We ran DFT-PBE on Sr2HfTiO6 (Amm2) (-1% uniaxial strain along [010]) and found that its unit cell dimension a is 8.019 angstrom, its unit cell dimension b is 5.708 angstrom, its lattice constant c is 5.835 angstrom, its crystal density is 6.188 g/cm^3, its mean nearest-neighbor separation is 2.087 angstrom and its minimum first-shell distance around O is 1.858 angstrom.

When ordered Hf0.5Ti0.5N (P4/mmm) (+1% biaxial strain in the (001) plane) is calculated with PET-OMAD-S (machine-learned potential), the atomic volume is 10.6 A^3/atom.

In the lab, Ba0.5Sr0.5TiO3 (alloy, Pm-3m) shows an optical gap of 3.2 eV (film, spin-coated at 8000 rpm on Si(100), annealed 850 C, reflectance Tauc plot). When BaSrTi2O6 (Pm) (+1.5% uniaxial strain along [100]) is calculated with DFT-PBE, the calculated VBM–CBM gap is 2.07 eV.

Experiment gives Fe (Im-3m) at ambient pressure a plasma energy of 4.09 eV (by Drude fit to optical constants). Experiment gives Fe (α, Im-3m) at ambient pressure an ordered moment of 2.175 μB (for Fe, 300 K, spin moment). When bcc Fe (Im-3m) (at 8 GPa) is calculated with DFT-PBEsol, the N(E) within ~0.2 eV of EF is 0.943 states/eV per atom, the Fermi velocity averaged over the Fermi surface is 4.108 10⁵ m/s, the spin polarisation of the electronic states near the Fermi level is 46.52 %, the largest local magnetic moment (spin contribution) is 2.188 μ_B, the ħω_p (directional average) is 6.877 eV and the orientation-averaged ρλ product is 5.252 10⁻¹⁶ Ω m².

When B2NP (P3m1) (-0.5% uniaxial strain along [1-100]) is calculated with GFN1-xTB (tight binding) (remark: without LO-TO splitting), the highest Γ-point phonon frequency is 940 cm-1.

In experiments on Ni (Fm-3m), the bulk modulus is 176 GPa (fcc, polycrystal). We ran WC on Ni and found that its bulk modulus B is 228 GPa.

We ran DFT-PBE on IrPtSi2 (P2_1/m) (+1% biaxial strain in the (010) plane) and found that its longest Ir–neighbour distance in the first coordination sphere is 3.048 angstrom and its relative change in the (010) interplanar spacing is -0.917 %.

When Ag5SbS4 (Cmc21) is measured, the band gap is 1.62 eV (stephanite, powder, diffuse reflectance spectroscopy). We ran TPSS on stephanite (Ag5SbS4) and found that its calculated VBM–CBM gap is 0.73 eV.